Simulation summary

Bi₄O₇ (space group P-1)
functional: r²SCAN
electronic permittivity by r2SCAN: 5.95

calcite-type AlBO3 (space group R-3c)
functional: HSE
calculated band gap: 7.97 eV

BiRbS₂ (space group R-3m), neutral Bi vacancy
functional: r2SCAN+rVV10
change of the net moment by a vacancy: 1 μB

CeNi (space group Cmcm)
functional: r²SCAN
bulk modulus: 55 GPa
measured: bulk modulus = 22 GPa (powder, 298 K, X-ray diffraction in a diamond anvil cell)